According to PET-MAD-S 1.6 (machine-learned potential), Al3B3N5P (No. 8) has a formation energy of -0.85 eV per atom. According to GGA-PBEsol, ordered WTiSi1.5Ge0.5 (No. 25) (+2% biaxial strain in the (010) plane) has a longest distance from Ti to its first shell of neighbours of 3.102 Å and a strain normal to the (010) plane of -1.739 %. At the GGA-PBE level, a freestanding sheet of ordered Hf0.5Ti0.5AsBr (+4% biaxial strain in its plane) (remark: doubtful) shows an ionization potential of 5.51 eV. At the rVV10 level, ordered SnS0.25Se0.75 (No. 6) (remark: doubtful: the k-mesh, or the interpolation on it, may be too coarse) shows a lattice constant a of 4.270 Å, a lattice constant b of 4.251 Å, a lattice constant c of 12.26 Å, a density of 5.552 g/cm³ and a mean distance to the nearest neighbour of 2.942 Å. According to PBE0, ZnTe (F-43m) (-1.2% biaxial strain in the (001) plane) has a calculated smallest direct gap of 2.566 eV. Experimentally, unstrained ZnTe (cubic, F-43m) has a band gap of 2.26 eV (300 K). At the GGA-PBE level, strontium titanium trioxide (SrTiO3) (No. 99) shows a calculated smallest direct gap of 2.384 eV. Measurements on SrTiO3 (cubic perovskite, Pm-3m) find a smallest direct gap of 3.77 eV (single crystal, 300 K, spectroscopic ellipsometry). According to MACE-MPA-0 (machine-learned potential), AlGaO3 (No. 155) (on the lattice of InAlO3) has a shear modulus (Hill average) of 57.20 GPa, a Young's modulus (Hill average) of 145.4 GPa, an elastic constant C11 of 212.7 GPa, an elastic constant C12 of 93.63 GPa, an elastic constant C13 of 26.55 GPa and an elastic constant C33 of 236.7 GPa. According to r2SCAN meta-GGA, Ga7Te10 (No. 155) (-1.2% uniaxial strain along [1-100]) has an energy relative to the unstrained cell of 0.576 meV/atom and a uniaxial stress, positive in tension of -0.408 GPa. According to DFT-LDA, FePdOSe (Pm) has a density of states within about 0.4 eV of the Fermi level of 0.815 states/eV per atom. According to GGA-PBEsol, AuCl3Cu2 (No. 164) has a volume of 17.0 Å³ per atom. At the rev-vdW-DF2 level, H2SiTe (No. 123) shows a formation energy of 0.27 eV per atom. At the PET-MAD-S 1.6 (machine-learned potential) level, CMo2Nb2P3 (No. 156) shows a shear modulus (Hill average) of 134.6 GPa, a Young's modulus (Hill average) of 329.6 GPa, an elastic constant C11 of 323.1 GPa, an elastic constant C12 of 106.4 GPa, an elastic constant C13 of 129.2 GPa and an elastic constant C33 of 446.3 GPa. At the r2SCAN+D3(BJ) level, dirhodium trioxide (Rh2O3) (No. 167) shows a hole mass (harmonic mean over directions) of 2.480 m_e. According to GGA-PBEsol, elemental manganese (Mn) (No. 225) has a density of 8.815 g/cm³, a mean distance to the nearest neighbour of 2.446 Å, a lattice constant a of 3.459 Å and a shortest distance from Mn to another atom of 2.446 Å. Measurements on Mn (α, A12, I-43m) find a density of 7.43 g/cm³ (293 K). At the vdW-DF-cx level, Ruddlesden-Popper distrontium stannate (No. 139) shows a mean electron effective mass of 0.36 electron masses. According to GW (G₀W₀@PBE), zinc-blende AlP (F-43m) has a calculated smallest direct gap of 3.948 eV. In the lab, AlP (F-43m) shows a smallest direct gap of 3.56 eV (300 K). At the HSE06@PBE level, a freestanding sheet of InSbSeTe2 (+3% biaxial strain in its plane) (remark: doubtful) shows an electron affinity of 4.92 eV. According to GGA-PBE, NbPtS2Se2 (No. 44) has a formation energy of -0.56 eV per atom. At the PW91 level, AuLi3 (No. 225) shows an elastic constant C44 of 26.58 GPa and a Poisson's ratio (Hill average) of 0.366. At the GGA-PBE level, Cu2P2Zr (No. 164) shows a density of states within about 0.2 eV of the Fermi level of 0.141 states/eV per atom. According to r2SCAN meta-GGA, Ca2MgO6Te (No. 225) has a bulk modulus of 143 GPa. At the TPSS level, BrClZr (No. 129) (on the lattice of TiBrCl) shows a density of states within about 0.2 eV of the Fermi level of 1.555 states/eV per atom. According to PBE+D3(BJ), Cl2P2ScTa (No. 10) has a density of 4.907 g/cm³, a mean distance to the nearest neighbour of 2.482 Å, a lattice constant a of 5.989 Å, a lattice constant b of 3.251 Å, a lattice constant c of 6.266 Å and a β of the conventional cell of 95.71 °. According to r2SCANh, Cu2InScO4 (P-3m1) (on the lattice of Cu2InAlO4) has a calculated smallest direct gap of 2.778 eV. At the GGA-PBEsol level, ordered Mg0.5Zn0.5Ga2O4 (No. 216) (remark: doubtful: it includes the strain energy of another functional's geometry) shows a formation energy of -2.04 eV per atom. According to HSE06@PBE, germanium(IV) oxide (GeO2) (No. 15) (-0.5% biaxial strain in the (001) plane) has a calculated smallest direct gap of 5.566 eV. Experimentally, unstrained GeO2 (rutile, P42/mnm) has a band gap of 4.68 eV. According to SevenNet-0 (machine-learned potential), Si2GeSn (P3m1) (-1% biaxial strain in the (0001) plane) (remark: without LO-TO splitting) has a highest zone-center phonon frequency of 348 cm⁻¹. According to r2SCAN meta-GGA, cubic lanthanum cobaltate (No. 221) (at 5 GPa) has a volume of 10.8 Å³ per atom. As measured, LaCoO3 (Pm-3m) at ambient pressure has a volume of 11.15 Å³/atom (diffraction). At the LAK level, C5Nb4W (No. 166) (on the lattice of Zr4WC5) shows a density of states within about 0.2 eV of the Fermi level of 0.484 states/eV per atom. At the HSEsol level, InBGaAl2As5 (R3m) (on the lattice of InBGaAl2P5) shows a calculated smallest direct gap of 0.203 eV. According to PBE+D3(BJ), GaIn5SSe5 (No. 156) (remark: doubtful: the gap is so narrow that the bands may be inverted) has a hole mass (harmonic mean over directions) of 0.097 m_e. According to vdW-DF-C09, Ag2CuSn (No. 156) (at 5 GPa) has a volume of 16.9 Å³ per atom.